Simulation summary

According to r2SCAN+rVV10, cesium lead rhodium oxide (CsPb2RhO6) in P-31m has a modulus of rigidity (G) of 25.6 GPa and an elastic modulus (E) of 66.1 GPa.
According to PBE, intermetallic Mo6Co7 in R-3m has a formation enthalpy of -0.03 eV atom⁻¹.
At the PBE level, intermetallic Zr6FeAl2 in P-62m shows a mean atomic volume of 20.2 A^3/atom. Experimentally, Zr6FeAl2 (P-62m) has a volume of 20.29 Å³/atom (diffraction).
According to r2SCAN+U, cesium lead molybdenum fluoride (CsPbMoF6) in F-43m has a mean atomic volume of 20.5 A^3/atom.